Calculated properties

Formula; Symmetry; Case; Functional; Remark; Calculated Eg [eV]; experiment
BaAuBiSe3; P21/m; -; r2SCAN; doubtful: the cell's symmetry or starting geometry may have kept it from a lower structure; 0.9; -
ZrMo2O8; P-3m1; -; r2SCAN; -; 3.7; -
YHBrI; P-3m1; 2D form, 3 layers thick; HSE06+D3; -; 4.2; -
Pd6SnSb2 (10-10) surface; P-62m; film thickness 6.4 Å; PBEsol; -; 0.0; -
CsCN4O2; P-1; -; HSE12; -; 3.0; -
BaZn2Al; R3m; -; HSE06; -; 0.0; -
CaMg4Pd2 (001) surface; P4_2/mnm; film thickness 8.8 Å; r2SCAN+rVV10; -; 0.0; -
Ta7Mo; -; slab cut parallel to the (100) plane, parent-cubic {110} orientation, thickness of about 9 Å, with replacement of the outermost molybdenum by chromium; HSE06; -; 0.0; -
RhPdNiAl; F-43m; (110) surface, 8.4 Å film; HSE12s; -; 0.0; -
Sc3Pt2Ga3 (10-10) surface; P-62m; film thickness 12.2 Å; HSE06; -; 0.0; -
SrZn2P2; P-3m1; (11-20) surface, 8.1 Å film; HSE06; -; 1.9; SrZn2P2 (P-3m1): optical gap = 1.7 eV (an indirect gap, at an unstated temperature, from a diffuse-reflectance Tauc plot, on a powder)
Ge2SeTe; Pmc2_1; 2D form, 1-layer-thick film; GW (G0W0 from r2SCAN); -; 1.6; -